Computed values

We ran r2SCAN on orthorhombic NbPd$_{2}$ (space group Immm, No. 71) and found that its V/N is 15.6 A^3/atom.
When rhombohedral HgBe$_{4}$SSe$_{4}$ (space group R3m, No. 160) is calculated with HSE06, the V/N is 18.5 A^3/atom.
We ran r2SCAN on orthorhombic NaCd$_{2}$GaSe$_{4}$ (space group Pmn2$_{1}$, No. 31) and found that its V/N is 28.0 A^3/atom.
We ran SOGGA11 on cubic Rh$_{2}$ZnAl (space group Fm$\bar{3}$m, No. 225) (+2% axial strain in the [001] direction) and found that its V/N is 13.8 A^3/atom.
We ran MS0 on W2B3 (space group Imm2) and found that its V/N is 9.6 A^3/atom.
We ran HSE06 on tetragonal KNi$_{2}$Se$_{2}$ (space group I4/mmm, No. 139) (remark: doubtful: it relaxed to a cell whose proportions differ from the given one's by over 8%) and found that its V/N is 20.5 A^3/atom. As measured, it has a volume of 20.49 Å³/atom (300 K, diffraction).
We ran OFR2 on tetragonal RhCu$_{2}$Ga (space group P4/mmm, No. 123) (+1% axial strain in the [110] direction) and found that its V/N is 12.6 A^3/atom.
We ran PBEsol on cubic Sr$_{2}$AuSb (space group Fm$\bar{3}$m, No. 225) and found that its V/N is 29.2 A^3/atom.
When PtNiGe (space group P4/nmm) is calculated with r2SCAN+rVV10, the V/N is 13.4 A^3/atom.
When rhombohedral BiIn$_{3}$S$_{2}$Te$_{4}$ (space group R3m, No. 160) is calculated with LDA, the V/N is 27.4 A^3/atom.
We ran PBEsol on rhombohedral BaSrBiSbO$_{6}$ (space group R3, No. 146) and found that its V/N is 15.2 A^3/atom.
When orthorhombic LaPdIn$_{2}$Si (space group Imm2, No. 44) is calculated with LDA, the V/N is 21.0 A^3/atom.
We ran LDA on trigonal La$_{3}$LuO$_{6}$ (space group P3m1, No. 156) (at 5 gigapascals) and found that its V/N is 14.2 A^3/atom.
When triclinic Mo$_{3}$WS$_{4}$Se$_{4}$ (space group P1, No. 1) is calculated with HSE06+D3(BJ), the V/N is 17.8 A^3/atom.
When tetragonal ordered Zr$_{0.5}$Ti$_{0.5}$O$_{2}$ (space group I4$_{1}$md, No. 109) is calculated with r2SCAN, the V/N is 11.6 A^3/atom.
When tetragonal TaNbRu (space group I4mm, No. 107) is calculated with r2SCAN+SOC, the V/N is 16.5 A^3/atom.
We ran SCAN+rVV10 on TaMoAs2 (space group Imm2) (+1% biaxial strain in the (100) plane) and found that its V/N is 16.6 A^3/atom.
We ran PBEsol on orthorhombic WRuNi$_{2}$ (space group Cmmm, No. 65) and found that its V/N is 12.4 A^3/atom.
When Nb5V (space group C2/m) is calculated with r2SCAN, the V/N is 17.3 A^3/atom.
When orthorhombic V$_{3}$Cr$_{7}$W$_{2}$ (space group Immm, No. 71) is calculated with BEEF-vdW, the V/N is 12.8 A^3/atom.
We ran PBEsol on orthorhombic ordered Hf$_{0.25}$Ti$_{0.75}$N (space group Pmmm, No. 47) and found that its V/N is 9.9 A^3/atom.
When orthorhombic BeSiN2 (space group Pna21) (at 5 GPa) is calculated with PET-OMat-S (machine-learned potential), the V/N is 8.3 A^3/atom. Experimentally, BeSiN2 (Pna21) at ambient pressure has a volume of 8.36 Å³/atom (diffraction).
When Mn3Al2Sn (space group P-3m1) is calculated with HSE06 (remark: doubtful: it relaxed to a cell whose proportions differ from the given one's by over 8%), the V/N is 18.0 A^3/atom.
We ran BLYP on monoclinic Sn$_{6}$S$_{3}$TeSe$_{2}$ (space group Cm, No. 8) (remark: doubtful: it relaxed to a cell whose proportions differ from the given one's by over 8%) and found that its V/N is 32.0 A^3/atom.
When tetragonal TaNi$_{6}$Sn (space group P4/mmm, No. 123) ((110) in-plane biaxial strain of +1%) is calculated with PET-OMat-S (machine-learned potential), the V/N is 12.8 A^3/atom.
We ran SevenNet-0 (machine-learned potential) on cubic HfPdAgAl (space group F$\bar{4}$3m, No. 216) and found that its V/N is 17.2 A^3/atom.
When RbBiSTe (space group R3m) is calculated with PET-OMat-S (machine-learned potential), the V/N is 34.5 A^3/atom.
We ran r2SCAN on cubic CsPbF3 (space group Pm-3m) and found that its V/N is 22.6 A^3/atom. As measured, it has a volume of 21.77 Å³/atom (diffraction).
When orthorhombic TiSi (space group Cmcm, No. 63) is calculated with AM05, the V/N is 14.5 A^3/atom.
When cubic Sr$_{6}$GeO$_{8}$ (space group Fm$\bar{3}$m, No. 225) is calculated with r2SCAN, the V/N is 16.9 A^3/atom.
We ran r2SCAN on tetragonal Fr$_{2}$MoOBr$_{5}$ (space group I4mm, No. 107) and found that its V/N is 36.2 A^3/atom.
When wurtzite BeO (space group P6$_{3}$mc, No. 186) (+2% axial strain in the [1$\bar{1}$00] direction) is calculated with r2SCAN, the V/N is 6.9 A^3/atom. In experiments on unstrained BeO (P63mc), the volume is 6.90 Å³/atom (diffraction).